Crystal & Symmetry & Case & Method & Remark & Result & measured \\
\hline
Ti2Te & P63/mmc & - & PBEsol & without LO-TO splitting & maximum zone-center phonon frequency (no LO-TO splitting) 321 1/cm & - \\
MgZn5S3Se3 & P3m1 & +2.4% biaxial strain in the (0001) plane, other dimensions held & MACE-MPA-0 (machine-learned potential) & - & E$_{strain}$ 10.84 meV atom⁻¹; average in-plane stress (tensile positive) 3.035 GPa & - \\
MgCdSi$_{2}$P$_{4}$ & I$\bar{4}$ & +2.4% (001) biaxial strain & HISS & without LO-TO splitting & maximum zone-center phonon frequency (no LO-TO splitting) 504 1/cm & - \\
Pb3GeSe4 & P4/mmm & on the lattice of Pb3SnSe4 & PET-OMat-S (machine-learned potential) & - & lowest optical-branch frequency at the BZ center (negative for an imaginary mode) -124.2 1/cm & - \\
Tl$_{2}$Ga$_{3}$P$_{3}$S$_{3}$ & Pm & in the Tl$_{2}$In$_{3}$P$_{3}$S$_{3}$ lattice & PET-OMAD-S+D3(BJ) (machine-learned potential) & without LO-TO splitting & maximum zone-center phonon frequency (no LO-TO splitting) 362 1/cm & - \\
CsMgBeBr$_{5}$ & P1 & - & PBEsol & - & ε$_{s}$ 6.6 & - \\
TiTeSe$_{2}$S$_{2}$ & P$\bar{1}$ & +3.6% (100) biaxial strain & LDA & - & average volume per atom 23.3 A^3/atom & - \\
rhombohedral BaBiO$_{3}$ & - & ε_[0001] = +0.8%, uniaxial & PET-OMat-S (machine-learned potential) & without LO-TO splitting & maximum zone-center phonon frequency (no LO-TO splitting) 459 1/cm & unstrained BaBiO3 (breathing-distorted perovskite, C2/m): highest zone-centre phonon 565 cm⁻¹ (Raman scattering) \\
zinc-blende BeS & F$\bar{4}$3m & +3% (001) biaxial strain & DD-r2SCANH & - & calculated bandgap energy 4.34 eV & unstrained BeS (F-43m): band gap 5.5 eV \\
Ag$_{3}$BiS$_{4}$ & I$\bar{4}$2m & - & SevenNet-0 (machine-learned potential) & doubtful: it relaxed to a cell whose proportions differ from the given one's by over 8% & Hill shear modulus 5.08 GPa; VRH Young's modulus 14.75 GPa; C11 60.60 GPa; C12 56.93 GPa; C13 49.38 GPa; C33 49.57 GPa & - \\
Y2Pt3RhAl2 & P3m1 & - & PBEsol & - & density of electronic states g(E) within roughly 0.2 eV on either side of the Fermi level 0.484 states/eV per atom; Hill shear modulus 49.51 GPa; VRH Young's modulus 132.8 GPa; C11 213.8 GPa; C12 127.8 GPa; C13 97.15 GPa & - \\
TaNi$_{2}$Si$_{2}$ & I4/mmm & - & r2SCAN+rVV10 & - & heat of formation -0.53 eV per atom & - \\